First-principles data

formula	space group	method	volume per atom [Å^3/atom]	experiment
ordered Zr2NTe0.5Se0.5	P-6m2, #187	TPSS	16.8	-
BiMoN3	Cmcm	DFT-r2SCAN	14.6	-
rhombohedral double perovskite BiBa2SbO6	-	vdW-DF	17.2	volume = 15.66 Å³/atom (diffraction)
ordered In0.5Ga0.5AlO3	R-3, #148	PET-OMAD-S (machine-learned potential)	10.6	-